At the rev-vdW-DF2 level, trigonal Se (P3121) (+1.6% biaxial strain in the (11-20) plane) shows a volume per atom of 26.0 Å^3/atom. Experiment gives unstrained Se (P3121) a volume of 27.26 Å³/atom (diffraction).
At the vdW-DF2 level, Ba2NF (#166) shows a volume per atom of 24.5 Å^3/atom.
According to PET-OMat-S (machine-learned potential), LaZr3 (P-6m2) has a volume per atom of 25.8 Å^3/atom.
At the r2SCAN+SOC level, Pb2Ru (#140) (at a pressure of 4.5 GPa) shows a volume per atom of 20.9 Å^3/atom.
According to MACE-MPA-0 (machine-learned potential), alpha-Ti (P63/mmc) (-1.6% uniaxial strain along [1-100]) has a volume per atom of 17.2 Å^3/atom. In the lab, unstrained Ti (P63/mmc) shows a volume of 17.66 Å³/atom (diffraction).
At the r2SCAN-L level, SrPt4In (F-43m) shows a volume per atom of 19.4 Å^3/atom.
At the PBEsol level, TiNbTa (#74) shows a volume per atom of 17.3 Å^3/atom.
According to PBEsol, Li2MgSiTe4 (#121) (-2% uniaxial strain parallel to [100]) has a volume per atom of 29.5 Å^3/atom.
At the HSEsol level, AgPt2Ta (#139) shows a volume per atom of 15.5 Å^3/atom.
At the MACE-MPA-0 (machine-learned potential) level, SnHfO4 (#65) shows a volume per atom of 12.7 Å^3/atom.
At the MS1 level, ordered Sc0.6In0.2Ga0.2N (#160) shows a volume per atom of 11.4 Å^3/atom.
At the MACE-MPA-0 (machine-learned potential) level, elpasolite BiAgCs2Cl6 (biaxially strained by -2.4% in the (001) plane) shows a volume per atom of 32.6 Å^3/atom. Experiment gives unstrained BiAgCs2Cl6 (Fm-3m) a volume of 31.43 Å³/atom (293 K, diffraction).
At the r2SCAN level, BiCa2K2As (#99) shows a volume per atom of 37.0 Å^3/atom.
At the WC level, A15 Nb3Ge (Pm-3n) shows a volume per atom of 16.7 Å^3/atom. Measurements on it find a volume of 17.25 Å³/atom (diffraction).
According to PET-OMat-S (machine-learned potential), CrLiO2 (#13) (remark: doubtful) has a volume per atom of 9.2 Å^3/atom. When CrLiO2 (R-3m) is measured, the volume is 8.76 Å³/atom (diffraction).
At the SevenNet-0 (machine-learned potential) level, BaAsBS4 (#12) shows a volume per atom of 26.1 Å^3/atom.
At the r2SCAN+rVV10 level, Pt2SnS2Se4 (#12) shows a volume per atom of 22.2 Å^3/atom.
According to r2SCAN, LiAg3I4 (I-42m) (+1% biaxial strain in the (001) plane) has a volume per atom of 35.0 Å^3/atom.
At the r2SCAN level, VCdAg2Te4 (#121) (-1% uniaxial strain parallel to [001]) shows a volume per atom of 31.8 Å^3/atom.
At the mBEEF level, Pd5ScAs (#123) shows a volume per atom of 15.8 Å^3/atom.
At the PBEsol level, TiAl2MgO6 (#146) (-2.4% uniaxial strain parallel to [0001]) shows a volume per atom of 9.2 Å^3/atom.
According to MS-PBEl, BaSe3 (#7) (remark: doubtful: it relaxed to a cell whose proportions differ from the given one's by over 8%) has a volume per atom of 34.2 Å^3/atom. Experimentally, BaSe3 (P-421m) has a volume of 28.15 Å³/atom (diffraction).
According to HSE06, InYLaGe (#38) has a volume per atom of 27.8 Å^3/atom.
At the LDA level, PdCoHf2Ge2 (#156) shows a volume per atom of 15.7 Å^3/atom.